Nb3AsP2 in Cm, monoclinic, Cm-ordered, unlike-pair fraction 42% by PBEsol → calculated density 7.158 g/cm3, ⟨dNN⟩ 2.528 angstrom, lattice parameter a 11.88 angstrom, unit-cell parameter b 3.372 angstrom, lattice constant c 10.03 angstrom, conventional unit cell angle β 106.3 deg
ordered Cd0.75Mg0.25Te in Cmmm, orthorhombic by PBEsol → calculated density 6.742 g/cm3, ⟨dNN⟩ 2.984 angstrom, lattice parameter a 8.475 angstrom, unit-cell parameter b 11.98 angstrom, lattice constant c 4.229 angstrom, mean distance between the tellurium site and the 6 closest atoms 2.994 angstrom
BiOBr (bismuth oxybromide) in Pnma, orthorhombic by r2SCAN+D3(BJ) → calculated density 7.730 g/cm3, ⟨dNN⟩ 2.460 angstrom, lattice parameter a 7.349 angstrom, unit-cell parameter b 3.885 angstrom, lattice constant c 9.177 angstrom, mean distance between the oxygen site and the 3 closest atoms 2.220 angstrom [observed: BiOBr (tetragonal, E0_1 type, P4/nmm): density 8.082 g/cm³]
ZnSiN2 in R3m by LDA → calculated density 4.958 g/cm3, ⟨dNN⟩ 1.765 angstrom, lattice parameter a 3.033 angstrom, lattice constant c 15.32 angstrom, mean distance between the silicon site and the 4 closest atoms 1.805 angstrom
TiMoN2 in P4/mmm, tetragonal by PBEsol → calculated density 7.436 g/cm3, ⟨dNN⟩ 2.122 angstrom, lattice parameter a 3.001 angstrom, lattice constant c 4.262 angstrom, mean distance between the molybdenum site and the 6 closest atoms 2.125 angstrom
ordered Ge0.5Sn0.5O2 in Pmn21, orthorhombic by LDA → calculated density 6.705 g/cm3, ⟨dNN⟩ 1.926 angstrom, lattice parameter a 3.048 angstrom, unit-cell parameter b 9.152 angstrom, lattice constant c 4.534 angstrom, mean distance between the tin site and the 6 closest atoms 2.033 angstrom
CaTaNb2O6 in Amm2, orthorhombic by LDA → calculated density 6.897 g/cm3, ⟨dNN⟩ 2.009 angstrom, lattice parameter a 2.873 angstrom, unit-cell parameter b 11.58 angstrom, lattice constant c 7.277 angstrom, mean distance between the calcium site and the 10 closest atoms 2.599 angstrom
rocksalt strontium selenide in Fm-3m, cubic by PBE → calculated density 4.420 g/cm3, ⟨dNN⟩ 3.151 angstrom, lattice parameter a 6.303 angstrom, mean distance between the selenium site and the 6 closest atoms 3.151 angstrom [observed: density 4.544 g/cm³, a = 6.246 Å (rock salt)]
GeC (germanium carbide) in R-3m, rhombohedral by PBE → calculated density 5.567 g/cm3, ⟨dNN⟩ 1.791 angstrom, lattice parameter a 3.253 angstrom, lattice constant c 16.53 angstrom, mean distance between the germanium site and the 3 closest atoms 2.015 angstrom
CaNi2Si2 in I4/mmm, tetragonal by PBE → calculated density 4.584 g/cm3, ⟨dNN⟩ 2.469 angstrom, lattice parameter a 4.004 angstrom, lattice constant c 9.654 angstrom, mean distance between the calcium site and the 16 closest atoms 3.117 angstrom [observed: a = 3.987, c = 9.672 Å (diffraction)]
KLaCrO3 in Imm2, orthorhombic by PBEsol (remark: not the ground state) → calculated density 5.331 g/cm3, ⟨dNN⟩ 2.095 angstrom, lattice parameter a 3.640 angstrom, unit-cell parameter b 3.816 angstrom, lattice constant c 12.47 angstrom, mean distance between the lanthanum site and the 7 closest atoms 2.567 angstrom
HfZr3Se8 in I-42m by PBE → calculated density 6.151 g/cm3, ⟨dNN⟩ 2.656 angstrom, lattice parameter a 6.576 angstrom, lattice constant c 13.54 angstrom, mean distance between the selenium site and the 2 closest atoms 2.692 angstrom